Simulation summary

r2SCAN gives Cd2Zn3Ga3 (R32) (+1% biaxial strain in the (0001) plane) a V/N of 17.9 A^3/atom.
PBEsol predicts that Fe₄PtMn₃ (No. 12) (remark: doubtful) has a V/N of 11.2 A^3/atom.
PET-OMat-S (machine-learned potential) gives WAu₃Ni (No. 15) a V/N of 16.0 A^3/atom.
PBEsol predicts that Pb₅HgSe₆ (No. 12) has a V/N of 27.5 A^3/atom.
MACE-MPA-0 (machine-learned potential) gives cubic perovskite SrFeO₃ a V/N of 12.1 A^3/atom.
Measurements on unstrained CV2 (Pbcn) find a volume of 10.99 Å³/atom (diffraction). PBEsol predicts that CV2 (P-3m1) (-1% biaxial strain in the (11-20) plane) has a V/N of 10.4 A^3/atom.
As measured, HgO (Imm2) has a volume of 16.13 Å³/atom (diffraction). PBEsol+D3(BJ) gives tetragonal HgO a V/N of 13.9 A^3/atom.
PET-OMat-S (machine-learned potential) gives Cu₄ZnGa₃ (No. 166) a V/N of 13.6 A^3/atom.